Ga4P2AsSb (P3m1) was studied in PBE (remark: doubtful), where its stiffness matrix element C44 equals 31.05 GPa, its Poisson's ratio (Voigt–Reuss–Hill average) equals 0.306 and its Vickers hardness (empirical model) equals 4.083 GPa.

Within MACE-MPA-0 (machine-learned potential), AlSc2Ga3P5N (P31m) is found to have a stiffness matrix element C44 of 21.18 GPa, a highest Gamma-point phonon wavenumber of the calculated cell of 584.1 cm⁻¹, a Poisson's ratio (Voigt–Reuss–Hill average) of 0.398, a polycrystalline longitudinal elastic wave velocity v_l of 5.104 km/s, a transverse wave speed c_T in a polycrystalline solid of 2.106 km/s and an elastic-constant Debye temperature T_D of 258.6 K.

Within PET-MAD-S 1.6 (machine-learned potential), ordered W0.5Mo0.5N (P3m1) is found to have a stiffness matrix element C44 of 41.78 GPa.

Within LDA, GeSb2STe3 (R3m) is found to have a stiffness matrix element C44 of 38.72 GPa and a Poisson's ratio (Voigt–Reuss–Hill average) of 0.243.

KYCdN2 (P-4m2) was studied in r2SCAN, where its stiffness matrix element C44 equals 5.63 GPa and its Poisson's ratio (Voigt–Reuss–Hill average) equals 0.297.

matlockite-type BaFCl (P4/nmm) was studied in r2SCAN, where its stiffness matrix element C44 equals 21.24 GPa, its Poisson's ratio (Voigt–Reuss–Hill average) equals 0.306, its polycrystalline longitudinal elastic wave velocity v_l equals 4.054 km/s, its transverse wave speed c_T in a polycrystalline solid equals 2.145 km/s and its elastic-constant Debye temperature T_D equals 249.5 K. Experimentally, it has a C44 of 20.4 GPa (sound velocities).

W8Ti2ZrHf (P3m1) was studied in PET-MAD-S 1.6 (machine-learned potential), where its stiffness matrix element C44 equals 82.19 GPa.

Si3Ge2Sn (P3m1) was studied in PBEsol (remark: doubtful), where its stiffness matrix element C44 equals 41.71 GPa, its Poisson's ratio (Voigt–Reuss–Hill average) equals 0.262, its Vickers hardness (empirical model) equals 6.161 GPa, its polycrystalline longitudinal elastic wave velocity v_l equals 5.519 km/s, its transverse wave speed c_T in a polycrystalline solid equals 3.136 km/s and its elastic-constant Debye temperature T_D equals 363.8 K.

Within SevenNet-0 (machine-learned potential), TaAsO5 (P4/nmm) is found to have a stiffness matrix element C44 of 46.83 GPa and a highest Gamma-point phonon wavenumber of the calculated cell of 962.8 cm⁻¹.

AlGaNP (R3m) was studied in PET-MAD-S 1.6 (machine-learned potential), where its stiffness matrix element C44 equals 55.28 GPa.

Within PET-OMat-S+D3(BJ) (machine-learned potential), BiSbSe3 (R3m) is found to have a stiffness matrix element C44 of 22.13 GPa and a Poisson's ratio (Voigt–Reuss–Hill average) of 0.288.

ordered Cd0.5Zn0.5O (P3m1) was studied in SevenNet-l3i5 (machine-learned potential), where its stiffness matrix element C44 equals 21.30 GPa, its Poisson's ratio (Voigt–Reuss–Hill average) equals 0.391, its polycrystalline longitudinal elastic wave velocity v_l equals 4.926 km/s, its transverse wave speed c_T in a polycrystalline solid equals 2.082 km/s and its elastic-constant Debye temperature T_D equals 286.4 K.